Calculated properties

Task: estimate the r2SCAN meta-GGA result for a (010) film of Mg3Ga2Al (about 7 Å thick ({001} on the underlying tetragonal axes), with Cd for the outermost Mg).
Answer: density of states within about 0.2 eV of the Fermi level 0.417 states/eV per atom

Task: estimate the HISS+SOC result for the (11-20) ScInSe2 surface (R3m, rhombohedral) (5.7 Å film).
Answer: calculated smallest direct gap 1.925 eV

Task: estimate the DD-RSH-CAM result for V substituting for Ga in InGaS3 (P61) (1 in 6).
Answer: calculated widest gap near the Fermi level 3.529 eV, calculated gap between filled and empty levels 3.529 eV, net spin moment of the cell 2 μB and largest spin moment on one atom 1.823 μB
Experiment gives undoped InGaS3 (P61) a band gap of 2.73 eV (imaging spectroscopic ellipsometry).

Task: estimate the r2SCAN meta-GGA result for As incorporated on the Co sublattice in Co2AlSi2 (P-3m1, trigonal) (8.33% As).
Answer: lattice constant a 3.961 Å, lattice constant c 4.587 Å, mean distance from the doped site to its 11 nearest neighbours 2.619 Å and change in volume per atom 3.567 %

Task: estimate the mBEEF result for the (0001) VRu3 surface (P6_3/mmc, hexagonal) (6.3 Å film).
Answer: density of states within about 0.2 eV of the Fermi level 1.138 states/eV per atom

Q: What does r2SCAN+rVV10 give for the (010) Sc2S3 surface (Fddd, orthorhombic) (7.7 Å film)?
A: The calculated smallest direct gap is 1.443 eV.
In the lab, bulk Sc2S3 (Fddd) shows a band gap of 2.8 eV.

Task: estimate the DFT (PBEsol) result for the (010) Pt5PdGe2Si surface (Amm2, orthorhombic) (17.1 Å film).
Answer: work function 5.0 eV

Task: estimate the vdW-DF result for P substituting for O (site 1 of 3) in brownmillerite Sr2In2O5 (Ima2) (1 in 20).
Answer: calculated widest gap near the Fermi level 0.964 eV and calculated gap between filled and empty levels 0.242 eV

Q: What does MACE-MPA-0 (machine-learned potential) give for the (10-10) IrNi surface (R-3m, rhombohedral) (6.1 Å film)?
A: The surface energy is 2.3 J/m2.

Task: estimate the EAM (force field) result for Zr3Ti2Pt (Cmmm, orthorhombic) (remark: doubtful: it relaxed to a cell whose proportions differ from the given one's by over 8%).
Answer: shear modulus (Hill average) 27.62 GPa, Young's modulus (Hill average) 76.99 GPa, highest zone-centre vibration of the computed cell 248.6 cm⁻¹, energy of mixing from Ti5Pt and Zr5Pt in the Cmmm structure -99.05 meV/atom, Poisson's ratio (Hill average) 0.394 and longitudinal speed of sound in a polycrystal 4.487 km/s

Q: What does r2SCAN meta-GGA give for a neutral Si vacancy in BaCuSi2O6 (I4/mmm) (40-atom cell)?
A: The net spin moment of the cell is 0.000 μB and the largest spin moment on one atom is 0.161 μB.

Q: What does TM give for double perovskite Ba2NiOsO6?
A: The density of states within about 0.4 eV of the Fermi level is 0.370 states/eV per atom, the spin polarisation near the Fermi level is 84.27 % and the largest spin moment on one atom is 1.692 μB.
As measured, it has an ordered moment of 2.13 μB (for Ni, 5 K, neutron powder diffraction in 45 kOe).